Calculated properties

formula  space group  case  theory  remark  result  observed
V₂PBr  Amm2, orthorhombic  at 5 GPa  vdW-DF  -  DOS near E_F (about ±0.4 eV) 0.781 states/eV per atom  -
tetragonal perovskite PbVO₃  -  spins alternating (100) planes  PBE+D3(BJ)  -  net magnetization 0.00 μ_B/atom  -
ordered Ga₀.₂₅Al₀.₇₅Sb  Amm2, orthorhombic  -  DFT (PBEsol)  without LO-TO splitting  highest phonon wavenumber at q = 0 (without LO–TO splitting) 331 cm-1  -
cubic boron monoarsenide  -  -  r2SCAN meta-GGA  without LO-TO splitting  highest phonon wavenumber at q = 0 (without LO–TO splitting) 697 cm-1  highest zone-centre phonon 698 cm⁻¹ (zinc blende, single crystal, 294 K, Raman spectroscopy)
ScBiRu₂O₆  R3, rhombohedral  -  PBE+U  -  calculated band gap 0.00 eV  -
TiSiC2  P63mc  +1.5% biaxial strain in the (0001) plane  DFT-LDA  -  hole effective mass (harmonic mean over directions) 0.783 m_0  -
ordered InSe₀.₅S₀.₅  -  2D sheet  r2SCAN meta-GGA  -  conduction-band effective mass 0.23 m_0  -
LaTiFe₄Si₄  C2/m, monoclinic  -1.5% uniaxial strain along [010]  DFT (PBE)  doubtful  maximum site-projected spin moment 0.231 Bohr magnetons  -
FeZrO3  R3c  -  SevenNet-0 (machine-learned potential)  -  average volume per atom 12.3 Å^3/atom  -
GeSc2Se2Te2  Imm2  -  PET-OMAD-S (machine-learned potential)  without LO-TO splitting  highest phonon wavenumber at q = 0 (without LO–TO splitting) 238 cm-1  -
PbVAlO₄  Cmce, orthorhombic  -  PBE+U  -  maximum site-projected spin moment 1.890 Bohr magnetons  -
TiPtAl2  Fm-3m  -  DFT (PBE)  -  DOS near E_F (about ±0.2 eV) 0.679 states/eV per atom; mean magnitude of the group velocity on the Fermi surface 2.913 10⁵ m/s; spin polarization near the Fermi level 64.30 %; polycrystalline shear modulus in the Voigt-Reuss-Hill approximation 53.67 GPa; Young's modulus (Voigt–Reuss–Hill average) 142.8 GPa; stiffness matrix element C11 182.9 GPa  -